Calculated properties

| Crystal | Space group | System | Functional | Result | expt. |
|---|---|---|---|---|---|
| Mo4FeCo3Si4 | Pm, No. 6 | - | r²SCAN | ΔHf -0.4 eV per atom | - |
| As23Se2S24Br23(10-1) surface | P1, No. 1 | - | r2SCAN+rVV10 | γ_surf 0.2 J m⁻² | - |
| simple cubic Sn | - | - | r2SCAN+rVV10 | volume 28 Å³/atom | Sn (I41/amd): volume = 27.06 Å³/atom (298 K, diffraction) |
| Al4CON2 | I-42m, No. 121 | - | HSE | calculated band gap 3.0 eV | - |
| Hf8Cd2Al2N5 | R3m, No. 160 | - | r²SCAN | ΔHf -1.2 eV per atom | - |
| Gd2Si2O7 | P-1, No. 2 | - | r²SCAN | ΔHf -3.4 eV per atom | - |
| tetragonal ZnP2 | - | - | r²SCAN | average surface energy γ_avg of the Wulff particle 0.77 J m⁻²; area fraction of the dominant facet family in the Wulff shape 45 %; flatness of the Wulff polyhedron 1.23; elongation of the equilibrium crystal habit 1; ECS sphericity 0.92; E_form (5 nm NP) -0.208 eV per atom | - |
| AuCd16Ge8Si8P31 | P1, No. 1 | - | r2SCANh | calculated band gap including spin-orbit coupling 1.27 eV; ρ_calc 4.47 g/cm³; decomposition energy (negative if stable) 20 meV/atom | - |
| Zr3O3N2 | C2/c, No. 15 | - | r²SCAN | bulk modulus K 75 GPa | - |
| RbAg2TaTe4 | I-42m, No. 121 | - | r2SCAN+rVV10 | ΔHf -0.3 eV per atom | - |
| SrCa2SiO5 | R3m, No. 160 | - | r²SCAN | ρ_calc 3.54 g/cm³; decomposition energy (negative if stable) 68 meV/atom; cohesive energy per atom 5.98 eV per atom | - |
| Nb2CSe2 | P63mc | - | r2SCAN+rVV10 | magnetization M 0.0 Bohr magnetons per atom | - |
| Ni3Pd | P4/nmm, No. 129 | - | r²SCAN | ΔHf 0.0 eV per atom | - |
| Ba2ZnHfSnO3 | P4/nmm | - | r²SCAN | shear modulus μ 52 GPa; Young's modulus E 130 GPa | - |
| CuMgBe2AlO5(11-20) surface | R3m, No. 160 | - | r²SCAN | IP 3.8 eV | - |
| AlPoI | Pnma | - | r2SCAN+rVV10 | ρ_calc 5.39 g/cm³; decomposition energy (negative if stable) -35 meV/atom; cohesive energy per atom 3.06 eV per atom | - |
| RuIrSb2Te2(100) surface | P21/c, No. 14 | slab: large | RPBE | ΔE_OOH* (RPBE) 3.71 eV; E_ads(OH) − E_ads(OOH) (RPBE) -2.96 eV | - |
| Y2Zr5O13 | P1, No. 1 | - | r²SCAN | ρ_calc 5.79 g/cm³; decomposition energy (negative if stable) 47 meV/atom; cohesive energy per atom 7.44 eV per atom | - |
| Hf2ZrO6 | Pbcn | - | HSE | volume 12 Å³/atom | - |
| Pd2TaGa(211) surface | Fm-3m, No. 225 | - | r²SCAN | work function φ 4.4 eV | - |
| Sr3GeTe | Pnma, No. 62 | - | HSE | calculated band gap 0.4 eV | - |
| Mg8Ni7RuRh8In8(100) surface | I-4m2, No. 119 | - | RPBE | O adsorption energy (RPBE) -0.18 eV; N adsorption energy (RPBE) -0.76 eV; RPBE adsorption energy difference E_ads(N) − E_ads(O) -0.58 eV | - |
| TaNi4Pb | F-43m | - | r²SCAN | magnetization M 0.2 Bohr magnetons per atom | - |
| SrCuBeGaSe4 | P31 | - | r²SCAN | volume 23 Å³/atom | - |
| MgPtIn(110) surface | F-43m, No. 216 | - | r²SCAN | work function φ 4.0 eV | - |
| Co2AlSi | Fm-3m, No. 225 | - | r2SCAN, with faces that a learned potential relaxed and DFT didn't | 5 nm particle formation energy from slabs optimized with a machine learning potential rather than DFT -0.350 eV per atom | - |
| Ca4(CN2)N2 | Pnma, No. 62 | - | r2SCAN+rVV10 | ρ_calc 2.77 g/cm³; decomposition energy (negative if stable) 36 meV/atom; cohesive energy per atom 4.99 eV per atom | - |
| La2Cu2Te3Se | P-1 | - | r²SCAN | volume 27 Å³/atom | - |
| Ba35GdGe16O4 | P4/m, No. 83 | - | r²SCAN | volume 36 Å³/atom | - |
| CuHgBe2InTe5 | P1, No. 1 | - | r²SCAN | shear modulus μ 26 GPa; Young's modulus E 66 GPa | - |
| rhombohedral Bi2Te3 | - | - | r2SCAN+rVV10 | average surface energy γ_avg of the Wulff particle 0.29 J m⁻²; area fraction of the dominant facet family in the Wulff shape 51 %; flatness of the Wulff polyhedron 2.68; elongation of the equilibrium crystal habit 1; ECS sphericity 0.80; E_form (5 nm NP) -0.176 eV per atom | - |
| Ti5Sn17O38(AsO6)(AsO4) | C2, No. 5 | - | r2SCANh | magnetization M 0.0 Bohr magnetons per atom | - |